Simulation summary

[LDA] rhombohedral GaS in R-3m, rhombohedral, uniaxial strain ε = +1.2% along [11-20]: volume per atom = 21 A^3/atom [observed: unstrained GaS (P63/mmc): volume = 21.57 Å³/atom (diffraction)]
[r²SCAN] tetragonal Cu2HgSnTe4 in I-42m, tetragonal, uniaxial strain ε = -1.2% along [001]: strain averaged over the two transverse directions = 0.459 %
[r²SCAN] tetragonal Mg3Hg2S5 in I-4m2, tetragonal: volume per atom = 24 A^3/atom
[HSE06] trigonal PbHg2Te3 in P-3m1, trigonal, at a pressure of 1 GPa: computed electronic band gap = 0.0 eV
[AM05+SOC] cubic Co4N in Pm-3m, cubic, +2% strain along the [001] axis, no transverse cell relaxation: magnetic moment = 1.2 μ_B/atom
[PBEsol] CuBr2 in Pa-3 (remark: doubtful): largest atomic spin magnetic moment = 0.185 Bohr magnetons [observed: CuBr2 (C2/m): ordered moment = 0.39 μB (for Cu, at 1.8 K, by neutron diffraction, on a powder)]
[HSE06+BSE] RbNa2ReO4 in I-4: binding energy Eb of the lowest-energy direct exciton = 2.620 eV, lowest dipole-allowed exciton energy = 2.321 eV
[v2-sregTM] YPd4Cu2Si in R-3m, -0.75% biaxial strain in the (0001) plane: near-Fermi-level density of states (DOS, window half-width ≈ 0.2 eV) = 0.466 states/eV per atom
[Stillinger-Weber (force field)] rhombohedral Cd7HgS7Se in R3m, rhombohedral: C44 = 34.57 GPa, ν (Hill average) = 0.241, speed of sound (longitudinal, polycrystalline) = 4.558 km s⁻¹, transverse acoustic velocity vT in polycrystalline form = 2.662 km s⁻¹, elastic-constant Debye temperature TD = 299.8 K
[r²SCAN] orthorhombic CaZn2O3 in Immm, orthorhombic, constrained to the SrZn2O3 lattice: computed electronic band gap = 1.6 eV
[LDA] rhombohedral CBrN in R3m, rhombohedral: effective mass of electrons = 0.95 m_0
[mTASK] tetragonal Cd2Hg2ZnTe5 in I-4m2, tetragonal: effective mass of electrons = 0.08 m_0
[HSE06] Ba2Ca2LiZn in Amm2 (remark: doubtful: it includes the strain energy of another functional's geometry): formation energy from the elements = 0.0 eV atom⁻¹
[r²SCAN] Ni2PdSn2 in P3m1, +1.5% biaxial strain in the (0001) plane: computed electronic band gap = 0.0 eV
[PBEsol] monoclinic Mo2As3 in C2/m, monoclinic, uniaxial strain ε = +2% along [001]: volume per atom = 17 A^3/atom
[r²SCAN] Ti8CoIr in P21/m: shortest Co–neighbor distance in the first coordination shell = 2.550 angstrom, longest Co–neighbour distance in the first coordination sphere = 2.608 angstrom
[r²SCAN] monoclinic CsSbH in C2/m, monoclinic: ρ_calc = 3.992 g/cm^3, average nearest-neighbour interatomic distance = 2.226 angstrom, lattice parameter a = 13.26 angstrom, b lattice parameter = 6.002 angstrom, lattice constant c = 5.345 angstrom, β (conventional cell) = 91.03 deg
[MACE-MPA-0 (machine-learned potential)] Ir2PtNi in Cmcm: B0 = 304 GPa
[Stillinger-Weber (force field)] hexagonal HgZnTe2 in P63mc, hexagonal: volume per atom = 31 A^3/atom
[r²SCAN] monoclinic InAl5P2Bi4 in Cm, monoclinic: volume per atom = 29 A^3/atom
[r²SCAN] tetragonal W4Ru5Al in P4/mmm, tetragonal: volume per atom = 14 A^3/atom
[MACE-MPA-0 (machine-learned potential)] hexagonal Sr3Ir in P6322, hexagonal: C44 = 13.61 GPa, ν (Hill average) = 0.292, speed of sound (longitudinal, polycrystalline) = 2.906 km s⁻¹, transverse acoustic velocity vT in polycrystalline form = 1.575 km s⁻¹, elastic-constant Debye temperature TD = 151.6 K
[PBEsol] Cr5Fe3 in Cmmm: wavenumber of the lowest-lying optical phonon at the Brillouin zone centre (negative if imaginary) = 141.3 cm⁻¹
[PET-OMAD-S (machine-learned potential)] monoclinic Cd3S2Se in C2/c, monoclinic: formation energy from the elements = -0.5 eV atom⁻¹